First-principles data

formula; space group; system; theory; result; measured
Sc2AlN3; No. 164; +3% biaxial strain in (10-10), no Poisson relaxation; PBEsol; "mean nearest-neighbour distance 2.172 Å; distance from scandium to the closest atom in its first coordination shell 2.236 Å; longest Sc–X distance (X = first-shell neighbor) 2.257 Å"; -
C; Fd-3m; -1% biaxial strain in the (001) plane; GFN1-xTB (tight binding); effective mass of electrons 0.37 m_e; unstrained C (diamond, Fd-3m): electron mass 0.386 m_e (single crystal, conductivity, time-resolved cyclotron resonance)
BaPt2; No. 227; -; PBEsol; "mean density of states in a window of roughly ±0.2 eV centred on EF 0.570 states/eV per atom; shear modulus (VRH average) 49.56 GPa; Young's modulus E in the Hill approximation 131.4 GPa; C11 180.9 GPa; C12 97.36 GPa; C44 55.55 GPa"; -
GaAl2N3; P3m1; -3% biaxial strain in the (0001) plane; LDA; computed Eg^dir 3.126 eV; GaAl2N3 (alloy, P63mc): band gap 4.87 eV (film, optical transmittance and reflectance)